DFT results

| formula | space group | expt. | theory | result |
|---|---|---|---|---|
| K4Ti3O8 | R-3m | - | r²SCAN | cell volume per atom 18.2 Å³ per atom |
| P | I4/mmm | P (phase not stated): formation enthalpy = -4.2 kcal/mol (relative to solid P4) | optB86b-vdW | ΔE_f 0.10 eV/atom |
| LiMg2Ga | Fm-3m | volume = 17.72 Å³/atom (diffraction) | r²SCAN | cell volume per atom 18.1 Å³ per atom |
| Sr2Mn2AgAs3 | P3m1 | - | r²SCAN | ΔE_f -0.90 eV/atom |